Calculated properties

With r2SCAN, we obtain for Zr5CoPb3 in P6_3/mcm an E_form of -0.38 eV per atom. With r²SCAN+rVV10, we obtain for Cs2TcI6 in Fm-3m a magnetic moment per atom of 0.00 μB/atom. With r²SCAN+rVV10, we obtain for TlAgScCl5 in C2/c a ⟨V_Bader⟩(Tl) of 30.0 Å³, a ⟨V_Bader⟩(Ag) of 22.3 Å³, a ⟨V_Bader⟩(Sc) of 9.7 Å³ and a ⟨V_Bader⟩(Cl) of 29.3 Å³. With r2SCAN, we obtain for La2Zn7Ge in P-4m2 a Vzz at the La nucleus of -5.93 ×10²¹ V/m², a ηQ(La) of 0.93, an abs(CQ) for La of 29.5 MHz, a highest ν_NQR(La) of 5.73 MHz, a Vzz at the Ge nucleus of -8.16 ×10²¹ V/m² and a ηQ(Ge) of 0.00. Calculations on Fe4Pt5 in I4/mmm with r2SCAN yield an average interband contribution to Im(ε) in the 800–2500 nm range of 37. With r²SCAN+rVV10, we obtain for Eu2HI2F in P-4m2 a local magnetic moment on Eu of 6.74 Bohr magnetons. Calculations on Cs2AsBr5 in I4mm with r²SCAN+rVV10 yield a mean energy of the filled bromine 4p states measured from the valence band edge of -1.57 eV. Calculations on Sr2LaGe6 in P6/mmm with r2SCAN yield a real part of the dielectric function at 633 nm of -6.7 and an absorptive part ε2 of the complex permittivity for 633 nm light of 23. Calculations on ScMn2Ni9 in P4/mmm with r2SCAN yield a plasma frequency of 3.88 eV, a vF,rms of 3.41 ×10⁵ m/s, a ρ0λ product of 13.3 ×10⁻¹⁶ Ω m², a smallest intraband plasma frequency of 3.37 eV, a max. plasma freq. of 4.11 eV and a ρ × λ (best axis) of 11.6 ×10⁻¹⁶ Ω m². Calculations on La8GaAl7O24 in Pm-3m with r2SCAN yield a shear modulus G of 140 GPa, an elastic modulus of 343 GPa, a negative ratio of transverse to axial strain of 0.23, a calculated density of 6.64 g/cm³, a hydrostatic bulk modulus of 211 GPa and a universal elastic anisotropy index of 0.17. With r2SCAN, we obtain for Ca2AuN in Cmcm a reflectance dip wavelength of 390 nm and a reflectivity at the dip of 32 %. With r²SCAN+U, we obtain for CuMn2O6 in P-31m a Cu 3d contribution to N(EF) in states per eV per Cu atom of 0.52, a Mn 3d contribution to N(EF) in states per eV per Mn atom of 0.19 and an O 2p contribution to N(EF) in states per eV per O atom of 0.44. Calculations on K2C2 (potassium carbide) in I4_1/acd with r2SCAN yield an atomic volume of 26.3 Å³/atom. Experimentally, it has a volume of 26.00 Å³/atom (diffraction). Calculations on KZnRhF6 in Imma with r2SCAN yield an effective hole mass parallel to b of 1.9 mₑ and a hole mass along the a-axis of 26 mₑ. With r2SCAN, we obtain for Re3HS4 in C2/m an effective electron mass at 15° to the a* axis of 0.35 mₑ, an electron effective mass in a direction tilted 15 degrees from the c axis of 0.90 mₑ and a conduction-band effective mass along b of 1.2 mₑ. With r2SCAN, we obtain for Mg2PtZn3 in R-3m a dNN(Zn–Zn) of 2.54 Å, a shortest Pt–Zn bond length of 2.59 Å and a shortest Mg–Pt bond length of 2.97 Å. Calculations on Cu3O2F2 in P21/c with r²SCAN+U yield a copper 3d occupation number per atom of 9.2, a mean energy of the filled copper 3d states measured from the valence band edge of -3.34 eV, an oxygen 2p occupation number per atom of 5.2, a mean energy of the filled oxygen 2p states measured from the valence band edge of -3.08 eV, a fluorine 2p occupation number per atom of 5.7 and a mean energy of the filled fluorine 2p states measured from the valence band edge of -4.14 eV. With r²SCAN + spin-orbit coupling, we obtain for Sc2CoPd in Fm-3m an orbital moment per Co atom (M ∥ c) of 0.049 Bohr magnetons, an orbital moment per Pd atom (M ∥ c) of 0.011 Bohr magnetons, an orbital contribution to the Co magnetic moment with spins oriented along the a axis of 0.052 Bohr magnetons and an orbital contribution to the Pd magnetic moment with spins oriented along the a axis of 0.001 Bohr magnetons. With r2SCAN, we obtain for Sc2NiPt3 in Cmmm a C11 of 256 GPa, a C12 of 132 GPa, a C13 of 153 GPa, a C22 of 260 GPa, a C23 of 131 GPa and a C33 of 269 GPa. Calculations on Sc6WO12 in R-3 with r2SCAN yield an effective mass of holes in the a–b plane of 4.1 mₑ and a c-axis hole mass mh,c of 1.3 mₑ. Calculations on Sr4Fe3MoO12 in P4/mmm with r²SCAN+U shifted to the HSE06 gap yield a computed energy difference ΔE (absorption onset minus band gap) of 0.24 eV, an energy at which direct absorption first reaches 10 per micrometre of 1.55 eV, a direct absorption coefficient at 589 nm of 15 per μm and an ideal PCE at 0.5 μm absorber thickness (direct transitions only) of 24.5 %. Calculations on Pd9Cu2In in P4/mmm with r2SCAN yield a real part of the dielectric function at 633 nm of -13 and an absorptive part ε2 of the complex permittivity for 633 nm light of 18. Calculations on Ca3Au8Ge3 in C2/m with r2SCAN yield a DOS at EF with SOC of 0.36 per eV per atom. With r²SCAN shifted to the HSE06 gap, we obtain for Cs2RbSn2F7 in C2/m a refractive index n at 3° from [100] (λ = 589 nm) of 1.62, a refractive index nb at 589 nm of 1.67 and a refractive index at 589 nm for light polarized nearly perpendicular to the ab plane of 1.67.